First-principles data

DFT-r2SCAN run on MnFeB2O6 in P-1 finished: magnetic moment = 0.0 μ_B/atom
DFT (LDA) run on orthorhombic MgGe2O4 in Imma, orthorhombic finished: mean atomic volume = 11 Å^3/atom
DFT (LDA) run on tetragonal AlYAs2 in P4/mmm, tetragonal finished: E_form = -0.8 eV atom⁻¹
DFT-PBE run on NbWCo4 in F-43m finished: magnetic moment = 0.1 μ_B/atom
SCAN run on CaCu3Ru4O12 in Im-3 (remark: doubtful: it includes the strain energy of another functional's geometry) finished: E_form = -1.3 eV atom⁻¹
GFN1-xTB (tight binding) run on rhombohedral ordered Sn0.3Ge0.7 in R3m, rhombohedral finished: Hill-averaged shear modulus G_H = 24.11 GPa, isotropic Young's modulus in the Voigt–Reuss–Hill (VRH) scheme = 64.34 GPa, C11 = 95.81 GPa, C12 = 50.61 GPa, C13 = 44.75 GPa, C33 = 111.8 GPa
WC run on cubic AgAlO3 in Pm-3m, cubic finished: theoretical band gap = 0.0 eV
DFT-PBE run on trigonal Mg3Sb2 in P-3m1, trigonal finished: C44 = 13.45 GPa, ν_H = 0.326, longitudinal wave velocity of the polycrystalline aggregate = 4.032 km/s, polycrystalline transverse sound velocity = 2.046 km/s, Debye temperature (elastic) = 228.7 K [expt.: longitudinal speed of sound 3.79 km/s, transverse speed of sound 1.98 km/s, Debye temperature 241 K (single crystal, calorimetric, T^3 term of low-temperature heat capacity)]
DFT-PBE run on orthorhombic CdFe5Y5 in Cmcm, orthorhombic finished: mean atomic volume = 21 Å^3/atom
DFT-PBEsol run on monoclinic CdPdP4 in Pc, monoclinic finished: calculated density = 5.314 g/cm3, mean nearest-neighbour distance = 2.279 Å, cell length a = 6.159 Å, length of lattice vector b = 4.944 Å, lattice constant c = 7.689 Å, angle β between the conventional lattice vectors a and c = 113.8 deg
DFT-PBE run on cubic Ti3SiC4 in P-43m, cubic finished: mean atomic volume = 13 Å^3/atom
PET-OMAD-S (machine-learned potential) run on Nb2PdS6, two-dimensional crystal, in-plane strain: +3.6%, biaxial finished: strain energy E_s = 25.65 meV per atom, mean normal membrane stress (tension positive) = 3.313 N/m
DFT-r2SCAN run on SnZnSeTe in P4/mmm finished: mean atomic volume = 26 Å^3/atom
DFT-r2SCAN run on cubic SnTi3 in Pm-3m, cubic finished: ν_H = 0.323
HSE06@PBE run on orthorhombic SnGe3Si2N8 in Imm2, orthorhombic, -2% (001) biaxial strain finished: theoretical minimum direct band gap = 3.685 eV
GW (G0W0@PBE) run on YGaN2 in P3m1 finished: theoretical minimum direct band gap = 1.701 eV